DFT results

tetragonal germanium oxide (space group No. 141) by GW (G0W0 from PBE) => computed direct band gap 5.160 eV; vs measured: GeO2 (rutile, P42/mnm): band gap 4.6 eV (single crystal, spectroscopic ellipsometry)
orthorhombic BaHfO6PbZr (space group No. 25) by PBE => computed direct band gap 3.642 eV
trigonal Mo3Se2Te6W (space group No. 156) by HSE06@PBE (remark: doubtful: the step to a band edge, which was taken from another method's bands, may not hold here) => computed direct band gap 1.285 eV
trigonal GeSc4Te7 (space group No. 164), +1.6% biaxial strain in the (0001) plane by HSEsol => computed direct band gap 1.638 eV
LiLaO2 (space group P4/mmm) by PBE+D3 => computed direct band gap 0.897 eV
monoclinic N2OTiZr (space group No. 8), +0.8% uniaxial strain along [100] by PBE => computed direct band gap 1.522 eV
trigonal ordered Ga0.75Al0.25As (space group No. 156) by GLLB-SC => computed direct band gap 1.294 eV; vs measured: Ga0.75Al0.25As (alloy, F-43m): band gap 1.81 eV (film, 300 K, direct, reflectivity)
rhombohedral ordered AlTe0.5Se0.5 (space group No. 160) by HSEsol => computed direct band gap 1.958 eV
anhydrite (calcium sulphate) (space group No. 63), -4.5% biaxial strain in the (010) plane by HSE06@PBE => computed direct band gap 8.874 eV
SnSi4C5 (space group P3m1) by GW (G0W0 from PBE) => computed direct band gap 3.054 eV
zinc-blende GaAs (space group F-43m) by GW (G0W0 from LDA) => computed direct band gap 0.980 eV; vs measured: band gap 1.42 eV (300 K, bulk)
Rb2SnO2 (space group P212121), -1.5% biaxial strain in the (001) plane by PBE0@PBE => computed direct band gap 3.861 eV
cubic calcium fluoride (space group No. 225) by HSE06@PBE => computed direct band gap 9.478 eV; vs measured: smallest direct gap 11.7 eV (fluorite, single crystal, Γ15-Γ1 interband transition, above exciton peak, reflection spectra)
cubic perovskite caesium germanium bromide by GW (G0W0 from LDA) => computed direct band gap 1.307 eV
rhombohedral GeSb2SeTe3 (space group No. 160) by vdW-DF => computed direct band gap 0.384 eV
MgZn2O3 (space group Cmc21), +1.6% uniaxial strain along [010] by LDA => computed direct band gap 1.274 eV; vs measured: MgZn2O3 (alloy, P63mc): band gap 3.99 eV (film, optical transmission)